At the DFT-r2SCAN level, Sn2Cd2P3Sb [C2] shows an electron effective mass of 0.04 mₑ. According to DFT-PBEsol, Cd2SrS3 [Immm] has a B0 of 68 GPa. At the DFT-HSE06 level, Nb4WTa [Cmmm] shows a near-Fermi-level density of states (DOS, window half-width ≈ 0.2 eV) of 0.972 states/eV per atom. According to MACE-MPA-0 (machine-learned potential), Li2ZnSiS2Se2 [C2] has a minimum optical phonon frequency ω_min at the Γ point (imaginary modes negative) of 79.87 cm-1. According to DFT-PBEsol, Ag3NaSiSe4 [P-43m] has a minimum optical phonon frequency ω_min at the Γ point (imaginary modes negative) of -29.55 cm-1 and an extraordinary minus ordinary refractive index of 0.000. According to GW (G0W0@HSE06), Cd4SSe3 [R3m] has a calculated band gap Eg of 1.77 eV. According to SevenNet-l3i5 (machine-learned potential), CuAu6 [P4/mmm] has an elastic stiffness coefficient c11 of 122.6 GPa, an elastic stiffness coefficient c12 of 129.2 GPa, an elastic stiffness coefficient c13 of 105.8 GPa, an elastic stiffness coefficient c33 of 140.9 GPa and an elastic stiffness coefficient c44 of 31.03 GPa. At the DFT-r2SCAN level, HfV2N [P4/nmm] shows a heat of formation of -0.97 eV per atom. At the HSE12s level, ZnBa2O3 [Immm] (lattice fixed to that of Sr2ZnO3) shows a calculated lowest direct band-gap energy E_dir of 1.889 eV. Measurements on Mn (I-43m) at ambient pressure find a volume of 12.20 Å³/atom (diffraction). According to DFT-r2SCAN, Mn [R-3m] (at 15 GPa) has an average volume per atom of 10.0 A^3/atom. At the HISS level, VGeO4 [I-4] shows an average volume per atom of 18.6 A^3/atom. At the PET-MAD-S 1.6 (machine-learned potential) level, Zn3SnTeSe3 [Pm] shows an average volume per atom of 26.4 A^3/atom.